compound; symmetry; system; method; remark; result; experiment
Sm4O4Se3; Amm2; -; r2SCAN; -; "G 36 GPa; tensile modulus 95 GPa"; -
Hf3O8Sr2; No. 12; -; HSE06; -; magnetization M 0.00 μ_B/atom; -
FeO4U; No. 60; -; r2SCAN; -; ΔEf -2.74 eV per atom; formation enthalpy -1600 kJ/mol (powder, oxide melt solution calorimetry)
(110)-oriented B2 TiZn surface; No. 221; -; r2SCAN; -; work function Φ 4.41 eV; -
Mg2Na3S6Sb; No. 12; -; r²SCAN+rVV10; -; "density 3.01 g/cm3; formation energy ΔEcp relative to the most competing phases -18 meV per atom; crystal binding energy relative to isolated atoms 3.57 eV per atom"; -
(100)-oriented cubic perovskite LaO3Ti surface; -; -; r2SCAN; perhaps lowered by a distortion; surface energy per unit area 1.32 J/m2; -
Fe6Co; R-3m; (10-10) surface; r2SCAN; -; work function Φ 4.11 eV; -
GaLiSe4Sn; No. 82; -; r²SCAN+rVV10; -; ΔEf -0.76 eV per atom; -
(101)-oriented Mn3S4Se2 surface; No. 14; -; r2SCAN; -; surface energy per unit area 0.49 J/m2; -
Al2Cu9Y3; No. 71; -; r2SCAN; -; "G 39 GPa; tensile modulus 104 GPa"; -
O3Y2; No. 167; -; r2SCAN; -; "G 67 GPa; tensile modulus 174 GPa"; O3Y2 (Ia-3): shear modulus 67 GPa, Young's modulus 173 GPa (polycrystal, 293 K)
Dy4InNi; No. 216; -; r2SCAN; -; "G 27 GPa; tensile modulus 72 GPa"; -
fluorite CdF2; Fm-3m; -; AFQMC on cohesion (with the RPA's size correction); -; "AFQMC atomization energy per atom 3.433 eV per atom; relative correlation contribution to the cohesive energy 32 %"; cohesive energy 229.8 kcal/mol, or 3.322 eV per atom
(001)-oriented CrO7P2 surface; No. 4; -; r2SCAN; -; VBM depth below vacuum 8.93 eV; -
CaAs2; Pna21; -; r2SCAN; -; magnetization M 0.00 μ_B/atom; -
H3NO6Sr2; No. 189; -; HSE06; -; calculated Eg 4.68 eV; -
C4NbZr3; No. 166; -; the RPA on the bulk modulus (on r²SCAN's orbitals); -; random phase approximation (RPA) bulk modulus B 253 GPa; -
Cu3PSe4; Pmn21; -; r2SCAN; -; calculated minimum direct energy gap 0.34 eV; band gap 1.35 eV (optical band gap)
(001)-oriented Al3GaN4 surface; No. 6; -; r2SCAN; -; surface energy per unit area 2.17 J/m2; -
chalcopyrite P2SiZn; -; -; r²SCAN+rVV10; -; bulk modulus 96 GPa; bulk modulus 97.5 GPa (powder)
NbFe3Ni12; P4/mmm; -; r2SCAN; -; bulk modulus 217 GPa; -
Rb2AsCl5; P21/c; (21-1) surface; r²SCAN+rVV10; -; surface energy per unit area 0.23 J/m2; -
N8Si6Sr; No. 44; -; r2SCAN; -; magnetization M 0.00 μ_B/atom; -
Li2S3Sn; No. 15; -; r²SCAN+rVV10; -; "density 3.53 g/cm3; formation energy ΔEcp relative to the most competing phases -23 meV per atom; crystal binding energy relative to isolated atoms 3.72 eV per atom"; density 3.507 g/cm³ (monoclinic, X-ray density)
F6O2PSb; No. 2; -; r²SCAN+rVV10; -; ΔEf -2.51 eV per atom; -
(11-20)-oriented Fe3MnZr2 surface; No. 194; -; r2SCAN; -; surface energy per unit area 2.34 J/m2; -
(001)-oriented LaNO4 surface; No. 59; -; r2SCAN; -; VBM depth below vacuum 7.60 eV; -
AgGaS3Zn; No. 8; -; r²SCAN+rVV10; -; atomic volume 20.6 Å^3/atom; -
Al2CoZr6; No. 189; -; PBEsol; -; atomic volume 19.5 Å^3/atom; -
CdGaSbTe; R3m; (01-15) surface; r²SCAN+rVV10; may be polar; surface energy per unit area 0.60 J/m2; -
CaN6; No. 70; -; diffusion Monte Carlo on cohesion (with LDA's fixed nodes); -; E_coh (DMC) 4.43 eV per atom; -
(11-2)-oriented CaLiMgN3Si surface; No. 12; -; r2SCAN; -; VBM depth below vacuum 3.44 eV; -